r2SCAN gives NbRuTa2 in P4/mmm a volume per atom of 17 Å^3/atom.

LDA predicts that AgF6RbTi in P312 has a volume per atom of 17 Å^3/atom.

PBEsol gives ordered Cs2S0.5Te0.5 in R-3m a volume per atom of 50 Å^3/atom.

HSE12s gives Al5N2P2Sb in R3m (+1.5% uniaxial strain along [11-20]) a volume per atom of 17 Å^3/atom.

PBEsol+U gives TmBi2O4Br in P4/mmm (-0.75% biaxial strain in the (001) plane) a volume per atom of 17 Å^3/atom. In the lab, unstrained TmBi2O4Br (P4/mmm) shows a volume of 16.95 Å³/atom (diffraction).

r2SCAN predicts that GaNZr2 in R3m has a volume per atom of 16 Å^3/atom.

HSE12 predicts that CaLaSi2 in Amm2 has a volume per atom of 25 Å^3/atom.

PBEsol gives AgAlTe2 in I-42d ((110)-plane biaxial strain: +0.8%) a volume per atom of 30 Å^3/atom. When unstrained AgAlTe2 (I-42d) is measured, the volume is 29.31 Å³/atom (diffraction).

LDA gives BaGeSiZn2 in Imm2 a volume per atom of 20 Å^3/atom.

PET-OMAD-S (machine-learned potential) gives ordered LiBeP0.5As0.5 in P4mm a volume per atom of 13 Å^3/atom.

MS2 predicts that GaOSc3 in Pmmm has a volume per atom of 17 Å^3/atom.

r2SCAN+rVV10 predicts that Hf2InS in R3m has a volume per atom of 20 Å^3/atom.

r2SCAN+D3(BJ) gives pyrochlore Lu2Hf2O7 in Fd-3m a volume per atom of 13 Å^3/atom.

PBEsol predicts that HfIr6Sc3Zr2 in C2/m has a volume per atom of 17 Å^3/atom.

SevenNet-l3i5 (machine-learned potential) predicts that Li2MgSe4Sn in I-4 has a volume per atom of 27 Å^3/atom.

PBEsol predicts that F6FeMn in R-3 (remark: not the ground state) has a volume per atom of 14 Å^3/atom.

r2SCAN predicts that AlCoLiV in F-43m ((001)-plane biaxial strain: +1.2%) has a volume per atom of 12 Å^3/atom.

PBEsol predicts that ordered In0.75Al0.25P0.75As0.25 in Amm2 ((010)-plane biaxial strain: +2.4%) has a volume per atom of 25 Å^3/atom.

rMS-RPBEl predicts that Ti2ZnSi in P4/mmm has a volume per atom of 15 Å^3/atom.

LDA gives In5GaS8 in I-4 (at 6 GPa) a volume per atom of 19 Å^3/atom.

MACE-MPA-0+D3(BJ) (machine-learned potential) predicts that BiSbTe3 in P2/m has a volume per atom of 33 Å^3/atom.

TM predicts that rock-salt SSc in Fm-3m has a volume per atom of 18 Å^3/atom. In experiments on it, the volume is 17.23 Å³/atom (diffraction).

HSE06 gives B2BaIr2 in Fddd a volume per atom of 16 Å^3/atom.

PBEsol predicts that Al2BaO4 in Ama2 ((001)-plane biaxial strain: -1%) has a volume per atom of 15 Å^3/atom. In the lab, unstrained Al2BaO4 (P6322) shows a volume of 14.82 Å³/atom (diffraction).

HISS gives Hf2NbN in Cmmm a volume per atom of 16 Å^3/atom.

PET-OMat-S (machine-learned potential) predicts that AuPtSr2 in P4/mmm has a volume per atom of 27 Å^3/atom.

SevenNet-0 (machine-learned potential) gives AlB2N3 in I-4m2 ((110)-plane biaxial strain: +0.75%) a volume per atom of 7 Å^3/atom.

PET-OMat-S (machine-learned potential) predicts that AuZn in R-3m (superlattice with a 4 + 4 repeat) has a volume per atom of 17 Å^3/atom. Experimentally, AuZn (Pm-3m) has a volume of 15.48 Å³/atom (diffraction).

HISS gives Ge2Hf in Cmcm ((001)-plane biaxial strain: -0.75%) a volume per atom of 17 Å^3/atom. Measurements on unstrained Ge2Hf (Cmcm) find a volume of 18.03 Å³/atom (diffraction).

LDA predicts that ordered AgBSe0.5Te1.5 in C2 has a volume per atom of 22 Å^3/atom.

SCAN gives Hf2MoPd in P4/mmm a volume per atom of 18 Å^3/atom.

HSE06 predicts that Co2MgTa in P4/mmm (remark: doubtful) has a volume per atom of 15 Å^3/atom.